Computed values

When zinc-blende SiGe (1:1 superlattice) is calculated with PET-OMat-S (machine-learned potential), the volume is 22.0 Å³/atom.

When Ga2NP (R3m) is calculated with DFT-PBE, the density is 4.739 g/cm³, the mean distance to the nearest neighbour is 2.089 Å, the lattice constant a is 3.560 Å, the lattice constant c is 17.66 Å and the mean distance from Ga to its nearest neighbour is 2.053 Å.

When kesterite CZTSe is calculated with DFT-PBEsol, the density is 5.730 g/cm³, the mean distance to the nearest neighbour is 2.421 Å, the lattice constant a is 5.664 Å, the lattice constant c is 11.33 Å and the mean distance from Se to its 4 nearest neighbours is 2.456 Å. As measured, it has a density of 5.68 g/cm³ (tetragonal) and a = 5.69 Å (polycrystal, X-ray diffraction).

When TiNbSrBaO6 (P4mm) (1:1 superlattice) is calculated with SevenNet-0 (machine-learned potential), the shear modulus (Hill average) is 77.85 GPa, the Young's modulus (Hill average) is 200.8 GPa and the highest zone-centre vibration of the computed cell is 539.9 cm⁻¹.

We ran DFT-PBEsol on NiPtFe2 (P4/mmm) and found that its magnetic moment is 1.64 μB/atom.

When NbYBe2Si2 (P-3m1) is calculated with DFT-PBE, the lattice constant a is 3.739 Å, the lattice constant c is 7.423 Å, the density is 4.731 g/cm³, the mean distance to the nearest neighbour is 2.378 Å and the mean distance from Si to its 3 nearest neighbours is 2.162 Å.

When lead bromochloride (Cmmm) (1:1 superlattice) is calculated with DFT-PBE, the electron effective mass is 0.34 m_e.

We ran HSE06@PBE on In2Al2SSe3 (P3m1) and found that its theoretical band gap is 1.70 eV.

We ran DFT-PBEsol on LiCdB2 (P-3m1) (4 + 4 superlattice) and found that its volume is 12.2 Å³/atom.

We ran revPBE on a sheet of InS (two layers, turned 180°, S over In) and found that its electron affinity is 4.59 eV.

When L10 PtPd (1:1 superlattice) is calculated with DFT (LDA), the Drude plasma energy (mean over directions) is 7.896 eV, the Drude plasma energy (in the basal plane) is 8.023 eV, the Drude plasma energy (along c) is 7.634 eV, the resistivity times mean free path, ρλ (mean over directions) is 4.104 10⁻¹⁶ Ω m², the resistivity times mean free path, ρλ (in the basal plane) is 4.029 10⁻¹⁶ Ω m² and the resistivity times mean free path, ρλ (along c) is 4.264 10⁻¹⁶ Ω m².

We ran PBE+D3 on a 2D form of Cd2PCl (bilayer, one layer rotated by 180°, Cd directly above Cl) (remark: doubtful) and found that its work function is 4.55 eV.